Computed values

When Ba2NdNbO6 in I4/m, tetragonal (without spin polarization) is calculated with GGA-PBE, the volume is 16.1 Å³ per atom. Experiment gives Ba2NdNbO6 (C2/m) a volume of 15.69 Å³/atom (diffraction). We ran r²SCAN on V3Si5P in C2, monoclinic and found that its volume is 12.4 Å³ per atom. We ran r2SCAN+D4 on SbCH3Cl2 in P2_1/m, monoclinic and found that its volume is 18.0 Å³ per atom. When Mn2(SO4)3 in R3 is calculated with r2SCAN+rVV10, the volume is 12.3 Å³ per atom. We ran r²SCAN on NaLaEuF6 in P3, trigonal and found that its volume is 14.1 Å³ per atom. We ran r²SCAN on Sc4NiPt in P21/m and found that its volume is 19.5 Å³ per atom. We ran r²SCAN on NaCaSb in F-43m, cubic and found that its volume is 33.2 Å³ per atom. We ran r2SCAN+rVV10 on Ag5InSe4 in P2_1, monoclinic and found that its volume is 22.7 Å³ per atom.